At the r²SCAN level, monoclinic PtSi15B8P8 (C2) shows an E_f of -0.17 eV atom⁻¹.
At the r²SCAN+rVV10 level, Cu4MnSe4 (I-42m) shows a G-modulus of 26 GPa and a Young's modulus E of 70 GPa.
At the optB86b-vdW level, orthorhombic ScInTe3 (Cmc2_1) shows a calculated band-gap energy of 0.36 eV.
According to r²SCAN+rVV10, tetragonal PtGe7Te16 (I-4) has an incompressibility of 24 GPa.
At the the study of adsorption in HSE06 (starting from r²SCAN's structures) level, the (010) monoclinic Ag2ZnSiO4 surface (Pc) shows an energy of adsorption of H2O from the Heyd–Scuseria–Ernzerhof (HSE06) functional of -0.60 eV, an energy of adsorption of NH3 from the Heyd–Scuseria–Ernzerhof (HSE06) functional of -0.83 eV and an adsorption energy of H2O relative to that of NH3 at the HSE06 level of 0.22 eV.
According to r²SCAN+rVV10, the (1110) tetragonal Zn4BeS5 surface (I-4m2) has a depth of the conduction band minimum below the vacuum level in semilocal DFT of 3.21 eV and a semilocal ionization energy of 6.31 eV.
At the an estimate of Ce³⁺'s light (r²SCAN+U ΔSCF and a learned potential's force constants) level, monoclinic Na3GdI3Br3 (Cm) shows an estimated Stokes shift for trivalent cerium of 0.09 eV and an estimated spectral width of each of the two luminescence bands of trivalent cerium at 300 K of 114 meV.
At the r²SCAN level, cubic perovskite SrVO3 shows a volume per atom of 11.3 Å^3/atom. In the lab, it shows a volume of 11.33 Å³/atom (diffraction).
According to r²SCAN, Sc4SeS2 (R-3m) has an incompressibility of 86 GPa.
At the r²SCAN+rVV10 level, Tl2SiSe3 (P-1) shows a volume per atom of 28.5 Å^3/atom.
According to r²SCAN+rVV10, orthorhombic Co2TaTe2 (Pnma) has a D_calc of 9.31 g/cc, a formation energy with respect to competing phases of 52 meV/atom, a cohesive energy of 4.92 eV atom⁻¹ and a total density of states (TDOS) at E_F of 0.29 per eV per atom.
At the HSE06 level, tetragonal Ga2GeS (I-42d) shows a calculated band-gap energy of 1.47 eV.